Calculated properties

We ran r²SCAN on PbAgPt [Cmcm, no. 63] and found that its B0 is 101 GPa.
We ran HSE on Tl2SiF6 [Fm-3m, no. 225] and found that its theoretical electronic band gap is 6.05 eV.
When HfMnO3 [Cmcm, no. 63] is calculated with r2SCAN+U, the crystal density is 8.65 g/cm^3.
We ran r2SCAN+DMFT on the frontier bands at 600 K, paramagnetic on Ti3S2Br6 [P-3m1, no. 164] (bands: r2scan, kelvin: 600) and found that its paramagnetic DMFT energy gap in a low-energy model of the frontier bands is 0.0 eV.
When NiHgO2 [R-3m, no. 166] is calculated with r2SCAN+U, the shear modulus is 27 GPa and the elastic modulus is 75 GPa.
When KBF4 [Ama2, no. 40] is calculated with GGA-PBE, the atomic volume is 16.9 A^3/atom. Experimentally, KBF4 (Pnma) has a volume of 13.90 Å³/atom (diffraction).
When W2Be10C7 [P-3m1] is calculated with r2SCAN+rVV10, the ΔHf is -0.16 eV atom⁻¹.
When SrPtAl3 [I4mm] is calculated with r2SCAN+rVV10, the magnetic moment per atom is 0.00 μ_B/atom.
When Mn2CoKO6 [C2/m, no. 12] is calculated with r2SCAN+U, the magnetic moment per atom is 0.60 μ_B/atom.
We ran r2SCAN+U+rVV10 on V2O3F [Cmcm, no. 63] and found that its crystal density is 4.44 g/cm^3 and its energy above the convex hull of competing phases is 3 meV atom⁻¹. When V2O3F (rutile, P42/mnm) is measured, the density is 4.57 g/cm³ (X-ray density, X-ray cell).
We ran GGA-PBEsol on tetragonal Ni2BaAs2 and found that its ΔHf is -0.70 eV atom⁻¹.
When LiMg3Mn2Te6 [P1] is calculated with r²SCAN, the theoretical direct band gap is 1.03 eV.
We ran r²SCAN on Al2NiLa [Cmcm, no. 63] and found that its B0 is 82 GPa.
We ran r²SCAN on Pd3Ti3SiP2 [P-62m, no. 189] and found that its magnetic moment per atom is 0.00 μ_B/atom.
We ran r2SCAN+rVV10 on HfCo2Si [P63/mmc, no. 194] and found that its crystal density is 10.12 g/cm^3, its energy above the convex hull of competing phases is 141 meV atom⁻¹, its cohesive energy Ec is 5.89 eV atom⁻¹ and its electronic density of states at the Fermi level N(EF) is 0.71 per eV per atom.
When ZrCrCs2N4 [I-4, no. 82] is calculated with GGA-PBE, the magnetic moment per atom is 0.00 μ_B/atom.